Simulation summary

Compound & Symmetry & Case & Theory & Calculated largest E$_{g}$ near the Fermi energy [eV] & Calculated energy gap between occupied and unoccupied states [eV] & experiment \\
\hline
GaAl3O6 & R3 & Si substituting for Al (site 2 of 3), 1 in 12 & DFT (PBE) & 4.133 & 0.000 & GaAl3O6 (alloy, R-3c): band gap = 7.88 eV (film, XPS energy-loss onset) \\